Calculated properties

crystal	symmetry	system	method	remark	result	lab value
monoclinic ordered Cu5Sn0.5Ge0.5	C2/m, No. 12	-	DFT (PBEsol)	-	density of states within about 0.4 eV of the Fermi level 0.292 states/eV per atom; highest zone-centre vibration of the computed cell 244.2 cm⁻¹; energy of mixing from Cu5Ge and Cu5Sn in the Cmmm structure 7.114 meV/atom	-
cubic CuIrSc2	Fm-3m, No. 225	+2.4% biaxial (110) strain at constant perpendicular cell length	HSE06 hybrid DFT	-	density of states within about 0.2 eV of the Fermi level 0.469 states/eV per atom; mean Fermi velocity 5.558 10⁵ m/s; energy relative to the unstrained cell 16.97 meV/atom; mean in-plane stress, positive in tension 6.288 GPa	-
trigonal Zn2Hg4S3Se3	P3m1, No. 156	-2.25% biaxial (0001) strain at constant perpendicular cell length	r2SCAN meta-GGA	-	mean distance to the nearest neighbour 2.463 Å; shortest distance from S to its first shell of neighbours 2.295 Å; longest distance from S to its first shell of neighbours 2.533 Å	-
trigonal Ni2Pd3Mg	P-3m1, No. 164	-	r2SCAN meta-GGA	-	formation energy -0.20 eV per atom	-
trigonal Hg2Cd3MgTe6	P3m1, No. 156	-	MACE-MPA-0 (machine-learned potential)	-	bulk modulus 33 GPa	-
rhombohedral ordered Cd0.5Mg0.5S0.75Se0.25	R3m, No. 160	-	r2SCAN meta-GGA	-	hole mass (harmonic mean over directions) 0.514 m_e	-
orthorhombic ZnGeAs2	Pna2_1, No. 33	-	r2SCAN meta-GGA	without LO-TO splitting	highest zone-center phonon frequency 279 cm⁻¹	ZnGeAs2 (I-42d): highest zone-centre phonon 276 cm⁻¹ (room-temperature micro-Raman)
HfTaCS	P-6m2	-	r²SCAN+SOC	-	volume 14.1 Å³ per atom	-